CaMg5Ga2 intermetallic [Immm], substitutional Si impurity at the Ga site, 1 in every 6 substituted / GGA-PBEsol / electronic density of states near the Fermi level (within about 0.4 eV) 0.378 states/eV per atom
lanthanum platinum germanide La3Pt3Ge [P-1] / MACE-MPA-0 (machine-learned potential) / GH 19.42 GPa / E_VRH 53.81 GPa / Poisson's ratio νH in the Hill approximation 0.386 / longitudinal acoustic velocity (polycrystalline average) 3.150 km/s / transverse sound velocity vt of the polycrystalline aggregate 1.359 km/s / Debye temperature ΘD from the average sound velocity 157.9 K
sodium zinc tin sulfide Na2ZnSn2S6 [Fdd2], substitutional Hg impurity at the Na site, 1 in every 8 substituted / GGA-PBEsol (remark: doubtful: the moment doesn't fit the electron count, so bands are partly filled on this k-mesh) / calculated widest gap in the density of states around EF 1.203 eV / calculated ε(lowest unoccupied) − ε(highest occupied) 0.000 eV [measured: undoped Na2ZnSn2S6 (orthorhombic, Fdd2): band gap = 2.71 eV]
SnClI [Pnma], neutral Sn vacancy, 24-atom cell / HSE06@PBE (remark: doubtful) / calculated widest gap in the density of states around EF 1.682 eV
La2Pd2Au3 [C2/m], (001) surface, 20.1 Å film / r²SCAN+SOC / electronic density of states near the Fermi level (within about 0.2 eV) 0.440 states/eV per atom
Ag7Cu [Cmmm], (100) surface, 19.4 Å film / HSE / electronic density of states near the Fermi level (within about 0.2 eV) 0.235 states/eV per atom
Fe2Pt3Ni3 intermetallic [Pmmm], neutral interstitial H atom, cell size N_atoms = 32 / r²SCAN / electronic density of states near the Fermi level (within about 0.4 eV) 0.629 states/eV per atom / spin polarisation near the Fermi level -60.43 % / net spin magnetization integrated over the cell 41.07 μ_B / largest local spin magnetic moment μ_spin 3.433 μ_B
MgBiS2Br, (100)-oriented film, slab thickness of about 13 Å, surface indexed in the ordered cell / r²SCAN / valence band maximum below the vacuum level 5.41 eV
La2MnRh4B4 [C2/m] / MACE-MPA-0 (machine-learned potential) / transverse sound velocity vt of the polycrystalline aggregate 2.837 km/s / Debye temperature ΘD from the average sound velocity 388.6 K
Ru5Pt2 [Immm], (010) surface, 5.7 Å film / r²SCAN / surface energy per unit area 2.90 J/m²
chalcopyrite copper aluminum disulfide, substitutional Hf impurity at the Al site, 1 in every 10 substituted / PBEsol+SOC / net spin magnetization integrated over the cell 0.956 μ_B / largest local spin magnetic moment μ_spin 0.495 μ_B / maximum absolute site-resolved orbital moment m_orb 0.204 μ_B
Al8P3As4Sb [Pm], neutral Al-on-Sb antisite, 64-atom cell / HSE / calculated widest gap in the density of states around EF 1.257 eV / calculated ε(lowest unoccupied) − ε(highest occupied) 1.257 eV
scandium iridium antimonide Sc6IrSb2 [P31m], neutral antisite Sb on the Sc sublattice (11-fold site), 27-atom simulation cell, with respect to the elemental phases / rev-vdW-DF2 (remark: doubtful: it includes the strain energy of another functional's geometry) / defect formation energy 0.72 eV
NiS6F2 [C2/m] / rVV10 (remark: not the ground state) / unit-cell edge length a 8.408 angstrom / lattice parameter b 10.81 angstrom / c-axis lattice parameter 3.535 angstrom
LaPdGeP [P4/nmm], neutral vacancy on the La sublattice, cell size N_atoms = 32 / optB88-vdW / electronic density of states near the Fermi level (within about 0.4 eV) 0.511 states/eV per atom
Pb5ZnS5Te [P1], neutral vacancy on the S sublattice (site 1 of 5), cell size N_atoms = 24 / HSE / calculated widest gap in the density of states around EF 0.926 eV / calculated ε(lowest unoccupied) − ε(highest occupied) 0.926 eV
In5N2PAs2 [Imm2], neutral vacancy on the In sublattice (next to 2 As and 2 P), 30-atom simulation cell, with respect to the elemental phases / r²SCAN / defect formation energy 3.56 eV
CsCl-type YZn / r²SCAN / cell volume per atom 22.6 Å3/atom [measured: volume = 22.56 Å³/atom (diffraction)]
Mg2Eu intermetallic, (10-10)-oriented film, approx. thickness 11 Å, Sr instead of the outermost Eu / GGA-PBEsol (remark: doubtful) / electronic density of states near the Fermi level (within about 0.2 eV) 1.080 states/eV per atom
CuIn3 intermetallic [P21/m], (010) face, 7.9-Å-thick slab / HSEsol (remark: doubtful: it includes the strain energy of another functional's geometry) / surface energy per unit area 0.75 J/m²
Ti2NbCN2 [I4/mmm], neutral vacancy on the C sublattice, cell size N_atoms = 30 / OFR2 / electronic density of states near the Fermi level (within about 0.4 eV) 0.409 states/eV per atom
ruthenium aluminum silicide RuAl6Si2 [P31m], neutral antisite Al on the Si sublattice, 27-atom simulation cell, with respect to the elemental phases / r²SCAN+SOC / defect formation energy 0.42 eV
nickel copper telluride NiCuTe, (001)-oriented film, ~12 Å thick, indexed on the ordered crystal's axes, outermost Cu replaced by Mn / MS-PBEl / electronic density of states near the Fermi level (within about 0.2 eV) 0.408 states/eV per atom / spin polarisation near the Fermi level 14.87 % / largest local spin magnetic moment μ_spin 3.997 μ_B
Y2FeGa6 intermetallic [Fm-3m] / MACE-MPA-0 (machine-learned potential) / longitudinal acoustic velocity (polycrystalline average) 4.465 km/s / transverse sound velocity vt of the polycrystalline aggregate 2.468 km/s / Debye temperature ΘD from the average sound velocity 310.7 K
zirconium palladium silicide ZrPdSi [Pnma], neutral interstitial Ag atom, 24-atom simulation cell, with respect to the elemental phases / HSE (remark: doubtful: it includes the strain energy of another functional's geometry) / defect formation energy 6.24 eV
Hf2NiCu3Ga2 intermetallic [P3m1], neutral vacancy on the Ga sublattice (next to 6 Cu), 32-atom simulation cell, with respect to the elemental phases / GGA-PBEsol / defect formation energy 2.63 eV
CsKMgPb intermetallic [P21/m], substitutional Be impurity at the Mg site, 1 in every 8 substituted / B1WC / calculated widest gap in the density of states around EF 0.697 eV / calculated ε(lowest unoccupied) − ε(highest occupied) 0.697 eV
niobium diselenide [P63/mmc], substitutional Bi impurity at the Nb site (site 2 of 2), 1 in every 12 substituted / HSE12 / electronic density of states near the Fermi level (within about 0.4 eV) 0.444 states/eV per atom
Pt7Ag4 intermetallic [C2/m] / GGA-PBEsol / cell volume per atom 15.5 Å3/atom
β-silicon nitride [P63/m], substitutional Pb impurity at the Si site, 16.7% Pb-doped / GFN1-xTB (tight binding) / calculated widest gap in the density of states around EF 2.092 eV / calculated ε(lowest unoccupied) − ε(highest occupied) 2.092 eV [measured: undoped Si3N4 (amorphous): band gap = 5.0 eV (stoichiometric)]
IrCu3Al6, (11-20) film, about 8 Å thick, with Ga for the outermost Al / WC / workfunction 4.68 eV
titanium indium oxide Ti6In2O [Fm-3m] / r²SCAN / unit-cell edge length a 8.329 angstrom / ρ 6.124 g/cc / mean NN distance 2.340 angstrom / shortest interatomic distance 2.166 angstrom